{"formula": "lanthanum lutetium oxide (LaLuO3)", "sg": "No. 62", "case": "+2% uniaxial strain along [100], other dimensions held", "xc": "HSEsol", "calculated Eg [eV]": 6.13, "measured": "LaLuO3 (Pnma): optical gap = 5.6 eV (at an unstated temperature, on a single crystal)"}
{"formula": "CaRhP", "sg": "No. 187", "xc": "HSE12s", "calculated Eg [eV]": 0.00}
{"formula": "YZrSb", "sg": "I4/mmm", "xc": "HSE06 hybrid DFT", "calculated Eg [eV]": 0.00}
{"formula": "Ta2AlC MAX phase", "case": "-2% biaxial strain in the (11-20) plane", "xc": "DFT (PBEsol)", "calculated Eg [eV]": 0.00, "measured": "unstrained Ta2AlC (211 MAX phase, P63/mmc): band gap = 0 eV (a metal, no gap)"}
{"formula": "VRhSb", "sg": "No. 216", "case": "at 2.5 GPa", "xc": "HSE06 hybrid DFT", "calculated Eg [eV]": 0.00}
{"formula": "Ga2BAs3", "sg": "I-4m2", "case": "+3% biaxial strain in the (001) plane", "xc": "HSE12", "calculated Eg [eV]": 1.41}
{"formula": "AuIn2SbTe2", "sg": "I-4m2", "case": "on the lattice of AgIn2SbTe2", "xc": "HSE06 hybrid DFT", "calculated Eg [eV]": 0.00}
{"formula": "CsNbS2", "sg": "No. 187", "xc": "HSE06 hybrid DFT", "calculated Eg [eV]": 0.56}
{"formula": "LaScO3", "sg": "P63/mmc", "xc": "HISS+SOC", "calculated Eg [eV]": 5.69, "measured": "LaScO3 (Pnma): band gap = 6.0 eV (onset of optical conductivity)"}
{"formula": "SrCd2O3", "sg": "No. 71", "xc": "r2SCAN+D4", "calculated Eg [eV]": 0.54}
{"formula": "ordered Si0.5Sn0.25Ge0.25", "sg": "No. 9", "case": "+1% uniaxial strain along [001]", "xc": "HSE06 hybrid DFT", "calculated Eg [eV]": 0.97}
{"formula": "Bi2TeO6", "sg": "No. 68", "case": "on the lattice of Bi2SeO6", "xc": "HSE06 hybrid DFT", "calculated Eg [eV]": 2.46}
{"formula": "Sr4Zr3PbO12", "sg": "No. 229", "case": "on the lattice of Ba4Zr3PbO12", "xc": "evGW0@PBEsol", "calculated Eg [eV]": 3.63}
{"formula": "La2YO3", "sg": "No. 164", "case": "-2.4% biaxial strain in the (0001) plane", "xc": "WC", "calculated Eg [eV]": 0.00}
{"formula": "Pt7Cu", "sg": "No. 225", "xc": "BEEF-vdW", "calculated Eg [eV]": 0.00}
{"formula": "ScMo5", "sg": "C2/m", "case": "+1.5% biaxial strain in the (001) plane", "xc": "HSE06 hybrid DFT", "calculated Eg [eV]": 0.00}
{"formula": "cadmium titanate (CdTiO3)", "sg": "No. 161", "case": "on the lattice of MgTiO3", "xc": "HSE06 hybrid DFT", "calculated Eg [eV]": 4.08, "measured": "unstrained CdTiO3 (phase not stated): band gap = 2.8 eV"}
{"formula": "AgCu2PS4", "sg": "No. 31", "case": "+1.6% uniaxial strain along [010]", "xc": "evGW@r2SCAN", "calculated Eg [eV]": 2.24}
{"formula": "CdSiS3", "sg": "No. 148", "case": "on the lattice of ZnSiS3", "xc": "GW (G0W0 from r2SCAN)", "calculated Eg [eV]": 2.36}
{"formula": "InAl3P4", "sg": "I-42m", "xc": "HSE06 hybrid DFT", "calculated Eg [eV]": 2.38}
{"formula": "tungsten tetraboride (WB4)", "sg": "No. 194", "xc": "SCAN", "calculated Eg [eV]": 0.00}
{"formula": "Pb4SnTe5", "sg": "No. 139", "xc": "DFT (PBEsol)", "calculated Eg [eV]": 0.40, "measured": "Pb0.8Sn0.2Te (alloy, Fm-3m): band gap = 0.21 eV (300 K, p-type, electrolyte contact, near-surface region, capacitance-voltage extrapolation)"}
{"formula": "CsNaCrCl6", "sg": "No. 149", "case": "on the lattice of CsNaMoCl6", "xc": "r2SCAN+rVV10", "remark": "doubtful: the run may have ended in a false, metastable or unconverged electronic or spin state", "calculated Eg [eV]": 0.00}
{"formula": "Y2IrNi3", "sg": "R-3m", "xc": "HISS+SOC", "calculated Eg [eV]": 0.00}
{"formula": "VIr2Zn", "sg": "No. 123", "case": "-2% biaxial strain in the (001) plane", "xc": "HSE06 hybrid DFT", "calculated Eg [eV]": 0.00}
{"formula": "HfZr2VN4", "sg": "No. 10", "xc": "HSE06 hybrid DFT", "calculated Eg [eV]": 0.00}
{"formula": "Nb3CN2", "sg": "Amm2", "xc": "PBEsol+DMFT", "calculated Eg [eV]": 0.00}
{"formula": "YPtAuAg", "sg": "I-4m2", "case": "+0.5% uniaxial strain along [001]", "xc": "r2SCAN+rVV10", "calculated Eg [eV]": 0.00}
{"formula": "SnZrICl5", "sg": "No. 1", "xc": "HSE06 hybrid DFT", "remark": "doubtful: this method may have relaxed the cell to another structure than the given one", "calculated Eg [eV]": 3.32}
{"formula": "Al4Sb3Se", "sg": "No. 25", "xc": "DFT (PBEsol)", "calculated Eg [eV]": 0.00}
{"formula": "ScZnAlO4", "sg": "No. 74", "xc": "GW (G0W0 from PBE)", "calculated Eg [eV]": 5.27}
{"formula": "MgSc2Pd3", "sg": "No. 123", "case": "at 5 GPa", "xc": "MS-PBEl", "calculated Eg [eV]": 0.00}